At the PBEsol level, a (010)-oriented CuCdAlTe3 surface (space group Cm, #8) (film thickness 8.7 Å) shows a valence band maximum below the vacuum level of 5.0 eV.
In experiments on CuInTe2 (I-42d), the volume is 29.33 Å³/atom (diffraction). At the PBEsol level, CuInTe2 (space group Fdd2) shows a cell volume per atom of 30 Å^3/atom.
At the PBEsol level, a (110) film of Fe5WSi4 (about 8 Å thick (on the ordered crystal's own axes), with Cr for the outermost Fe) (remark: doubtful) shows a net magnetization of 0.2 Bohr magnetons per atom.
At the AM05 level, a neutral P vacancy in SrCuP (space group P-6m2) (24-atom cell) shows an average DOS within approximately ±0.4 eV of the Fermi level of 0.343 states/eV per atom.
At the HSE06 level, a neutral Al-on-Ti antisite (next to 4 Al, 6 Nb and 4 Ti) in Ti3Nb2Al2 (space group R-3m) (28-atom cell) shows an average DOS within approximately ±0.4 eV of the Fermi level of 0.699 states/eV per atom.
According to PBEsol+D3(BJ), a neutral vacancy on the hydrogen sublattice (VH) (site 3 of 3) in LiH3NI (space group P2_1, #4) (24-atom supercell, referenced to the pure elements) (remark: doubtful: it includes the strain energy of another functional's geometry) has a defect formation enthalpy ΔHf of 2.9 eV.
According to HSE06, neutral antisite tin on the sulfur sublattice (SnS) (next to 5 Pb) in Pb3SnS4 (space group Amm2, #38) (simulation box of 24 atoms) has a calculated largest gap near EF of 0.208 eV, a calculated E_LUMO − E_HOMO of 0.000 eV, a total spin moment per cell of 2 Bohr magnetons and a maximum site-projected spin moment of 0.448 Bohr magnetons.
At the HSE06 level, a zirconium-on-hafnium substitution (Zr_Hf) in hafnium vanadate (HfV2O7) (space group Pa-3, #205) (site fraction 1/4) (remark: doubtful: it includes the strain energy of another functional's geometry) shows a substitution energy E_sub of 0.2 eV.
According to PBEsol, a (110)-oriented Sc2IrCo surface (space group Fm-3m, #225) (film thickness 8.9 Å) has a net magnetization of 0.0 Bohr magnetons per atom.
At the MACE-MPA-0 (machine-learned potential) level, Mg substituting for Cu in Cu2CdGeTe4 (space group I-42m) (1 in 8) shows a substitution energy E_sub of -1.2 eV.
At the r2SCAN+rVV10 level, a neutral Rb-on-Sr antisite in Rb2SrCaAs2 (space group P-4m2) (24-atom cell, from the pure elements) shows a defect formation enthalpy ΔHf of 2.9 eV.
According to LDA, Ga substituting for Pb (next to 1 S and 5 Te) in Pb6STe5 (space group P-1) (1 in 12) (remark: doubtful: it includes the strain energy of another functional's geometry) has a substitution energy E_sub of 0.9 eV.
According to PBEsol, the (100) surface of YZrGe (space group P4/nmm) (4.1 Å film) has an average DOS within approximately ±0.2 eV of the Fermi level of 1.687 states/eV per atom.
According to AM05, a (101)-oriented Ti3Mo2Zn surface (space group P4/mmm, #123) (film thickness 12.0 Å) has a work function φ of 2.9 eV.
According to MACE-MPA-0 (machine-learned potential), Ru2NiGeSi2 (space group P4/mmm, #123) has a formation energy from the elements of -0.4 eV per atom.
At the r2SCAN+D3(BJ) level, a two-dimensional structure of ZrNiBi (space group Cmcm, #63) (number of layers: 1) shows a ⟨dNN⟩ of 2.607 angstrom, a thickness between the outermost atoms of 6.784 angstrom, a unit cell dimension a of 3.232 angstrom and a cell parameter along the b axis of 4.084 angstrom.
At the HSEsol level, a (100)-oriented BaSrCdAs2 surface (space group Cmc2_1, #36) (film thickness 4.5 Å) shows a valence band maximum below the vacuum level of 2.9 eV.
At the r2SCAN level, YAu2Al4Si (space group P4/nmm, #129) shows a unit cell dimension a of 5.938 angstrom and a lattice constant c of 8.361 angstrom.
According to r2SCAN, a (11-20)-oriented In5N4P surface (space group R3m, #160) (film thickness 3.6 Å) has a calculated smallest valence-to-conduction band gap at the same k-point of 1.590 eV.
According to PBEsol, the (110) surface of La3Zn2 (space group I4/mmm) (7.9 Å film) has a specific surface energy of 0.9 J/m².
At the PET-OMAD-S (machine-learned potential) level, a tin-on-arsenic substitution (SnAs) (next to 4 In) in In6GaP4As3 (space group Cm, #8) (site fraction 1/9) shows a substitution energy E_sub of 1.4 eV.
According to r2SCAN+rVV10, an aluminum-on-platinum substitution (AlPt) in PtPd4InGe (space group P4/mmm, #123) (site fraction 1/4) has an average DOS within approximately ±0.4 eV of the Fermi level of 0.217 states/eV per atom.
According to PBEsol, a (0001)-oriented Mg2Ga surface (space group P6_3/mmc, #194) (film thickness 21.6 Å) has a specific surface energy of 0.7 J/m².
At the HSE06 level, a (001)-oriented TiTaSb surface (space group I4/mmm, #139) (film thickness 14.3 Å) shows an average DOS within approximately ±0.2 eV of the Fermi level of 0.514 states/eV per atom.
According to WC, the (001) surface plane of plutonium antimonide (PuSb) (space group Fm-3m, #225) (film thickness 9.2 Å) has an average DOS within approximately ±0.2 eV of the Fermi level of 5.237 states/eV per atom, a spin polarisation in the vicinity of the Fermi level of 96.92 % and a maximum site-projected spin moment of 4.958 Bohr magnetons.
At the r2SCAN level, a (010)-oriented Sc3In2Se6 surface (space group C2/m, #12) (film thickness 17.3 Å) shows a ⟨dNN⟩ of 2.704 angstrom, a film thickness (nucleus to nucleus) of 16.11 angstrom and a minimum distance between any two atoms of 2.533 angstrom.
According to MACE-MPA-0 (machine-learned potential), a sulfur-on-iodine substitution (SI) in a sheet of Ca2MnI6 (site fraction 1/24) has a substitution energy E_sub of 0.7 eV.
At the DD-RSH-CAM level, Br substituting for I in AlICl6 (space group P21) (1 in 6) shows a calculated largest gap near EF of 4.461 eV and a calculated E_LUMO − E_HOMO of 4.461 eV.
At the r2SCAN level, Mg substituting for Si (site 3 of 5) in SiGe (space group Pmm2) (1 in 16) shows a unit cell dimension a of 3.914 angstrom, a cell parameter along the b axis of 15.92 angstrom, a lattice constant c of 5.589 angstrom, a doped-site bond distance d_avg, averaged over the 4 nearest neighbours of 2.619 angstrom and a change in average atomic volume of 1.924 %.
At the HSE06 level, a (11-20)-oriented Na2AgAuTe2 surface (space group P-6m2, #187) (film thickness 7.0 Å) shows a valence band maximum below the vacuum level of 5.5 eV.
At the PBEsol level, the (001) surface of YZr2N3 (space group I4/mmm) (13.9 Å film) (remark: doubtful) shows a work function φ of 2.5 eV.
According to r2SCAN, a neutral vacancy on the gallium sublattice (VGa) (next to 2 Ga, 6 Zn and 4 Zr) in Zr2Zn3Ga3 (space group Pmmm, #47) (simulation box of 32 atoms) has an average DOS within approximately ±0.4 eV of the Fermi level of 0.312 states/eV per atom.